Computed values

At the SevenNet-0 (machine-learned potential) level, Ag4La3SbO4S4 (I4mm) shows a lowest optical phonon at the zone centre (negative if imaginary) of -47.60 cm⁻¹.
At the SevenNet-0 (machine-learned potential) level, Ni4Sn3In (Cm) shows a formation energy of -0.22 eV per atom.
At the rev-vdW-DF2 level, Al2NP (R3m) shows a bulk modulus of 112 GPa.
According to DFT (PBEsol), WRu4NiAl2 (R-3m) (+2.4% (10-10) biaxial strain, out-of-plane dimension fixed) has a density of states within about 0.2 eV of the Fermi level of 0.741 states/eV per atom, an energy relative to the unstrained cell of 27.03 meV/atom and a mean in-plane stress, positive in tension of 12.70 GPa.
According to r2SCAN meta-GGA, AuInTe2 (I-42d) has a bulk modulus of 49 GPa.
According to MS0, Cs3Rb2AuBiSb (R3m) has an electron effective mass of 0.21 electron masses.
According to r²SCAN0, MgZnC (F-43m) has a reflectance at 589 nm of 24.74 %, a refractive index at 589 nm of 2.979, an extinction coefficient at 589 nm of 0.001, a refractive index at 193 nm of 2.522 and an extinction coefficient at 193 nm of 3.035.
According to DFT (PBEsol), Al4SiO8 (C2/m) has a calculated smallest direct gap of 4.619 eV. When Al4SiO8 (mullite, Pbam) is measured, the band gap is 7.7 eV (single crystal, electron energy loss).
At the r2SCAN meta-GGA level, AlB2N2P (P3m1) (remark: doubtful) shows an electron effective mass of 0.64 electron masses.
At the PET-OMat-S (machine-learned potential) level, Fe2PtAl3 (P4/mmm) (+1% [100] uniaxial strain) shows an energy relative to the unstrained cell of 0.509 meV/atom and a uniaxial stress, positive in tension of 1.273 GPa.
At the CAM-B3LYP level, chalcopyrite magnesium silicon arsenide (sheared by +2.25% between the [100] and [001] axes) shows a calculated smallest direct gap of 4.442 eV and a median energy of the optical transitions of 7.664 eV. Experimentally, unstrained MgSiAs2 (I-42d) has an optical gap of 1.83 eV (at an unstated temperature).
At the PET-OMat-S (machine-learned potential) level, Zr3Ir2Si4 (C2/m) shows a bulk modulus of 166 GPa.
At the TM level, SrPd2O6 (P-31m) shows a formation energy of -0.90 eV per atom.
At the r2SCAN meta-GGA level, Sc2Pt8P (P4/mmm) (at p = 3 GPa) shows a lattice constant a of 3.942 Å, a lattice constant c of 10.95 Å, a density of 16.41 g/cm³, a mean distance to the nearest neighbour of 2.630 Å, a shortest distance from Sc to its first shell of neighbours of 2.788 Å and a longest distance from Sc to its first shell of neighbours of 2.832 Å.
At the WC level, ZrNb3WN5 (Imm2) shows a density of states within about 0.2 eV of the Fermi level of 0.320 states/eV per atom.
At the SCAN level, Ta2MoO8 (Cmm2) shows a hole mass (harmonic mean over directions) of 2.327 m_e.
According to DFT (PBEsol), Ti5Co4Ag (P4/mmm) has a magnetic moment of 0.28 μB per atom.
According to PBEsol+D3(BJ), LiBa4Bi3O12 (Im-3m) (-1% [111] uniaxial strain) has a calculated smallest direct gap of 0.504 eV.
According to r2SCAN meta-GGA, BaLa2O4 (Cmcm) (+0.75% [100] uniaxial strain) has an electron effective mass of 0.75 electron masses.
At the MACE-MPA-0 (machine-learned potential) level, MnRh2TeO8 (P2/m) (remark: doubtful) shows a bulk modulus of 147 GPa.
At the HSE06+D3(BJ) level, C14H12O8S4 (P-1) (at p = 3 GPa) (remark: doubtful) shows a hole mass (harmonic mean over directions) of 2.210 m_e.
At the HSE06 hybrid DFT level, SrScAg2Ga2 (P-3m1) shows a volume of 22.5 Å³ per atom.
At the HSEsol level, Rh3ReAs4 (Pm) (-2% biaxial strain in the (001) plane) shows a volume of 14.7 Å³ per atom.
At the WC level, NaTi2O4 (Imm2) shows a density of states within about 0.2 eV of the Fermi level of 0.173 states/eV per atom and an energy relative to the Pnma structure of 103.5 meV/atom.
At the GW (G0W0 from PBEsol) level, silver pyrosilicate (P2/c) (remark: doubtful: the cell may not be fully relaxed) shows an onset of strong absorption (10 per μm) of 2.575 eV, a reflectance at 589 nm of 17.97 % and an extinction coefficient at 589 nm of 0.145.
At the DFT (PBEsol) level, CuInGeS4 (I-4) shows a density of 4.140 g/cm³, a mean distance to the nearest neighbour of 2.278 Å, a lattice constant a of 5.502 Å, a lattice constant c of 10.05 Å and a mean distance from the Cu site to its 4 nearest neighbours of 2.274 Å. As measured, CuInGeS4 (tetragonal) has a density of 4.02 g/cm³ (directly measured density).
At the HSE06+D3 level, C2HgN2Se2 (C2/m) (at p = 0.5 GPa) shows a calculated band gap of 2.88 eV.
At the DFT (PBEsol) level, plutonium (P6_3/m) (remark: doubtful) shows a lattice constant a of 5.958 Å, a lattice constant c of 4.962 Å, a density of 21.25 g/cm³ and a mean distance to the nearest neighbour of 2.390 Å. In the lab, Pu (α, monoclinic, P21/m) shows a density of 19.81 g/cm³ (293 K).
At the DFT-LDA level, MnCo4Ni4 (I4/mmm) shows a magnetic moment of 1.19 μB per atom.
According to DFT-LDA, RhGe2 (Fm-3m) has a density of states within about 0.2 eV of the Fermi level of 0.406 states/eV per atom, a mean Fermi velocity of 7.503 10⁵ m/s, a shear modulus (Hill average) of 18.37 GPa, a Young's modulus (Hill average) of 52.92 GPa, an elastic constant C11 of 170.0 GPa and an elastic constant C12 of 137.8 GPa.
At the HSE06 hybrid DFT level, RaSr2Hg6As6 (P-31m) (on the lattice of RaSr2Cd6As6) shows a density of states within about 0.4 eV of the Fermi level of 0.064 states/eV per atom.
At the HSE06 hybrid DFT level, Hf4AuGeC2 (P-6m2) ((0001) biaxial strain, ε = -3%) shows a calculated band gap of 0.00 eV.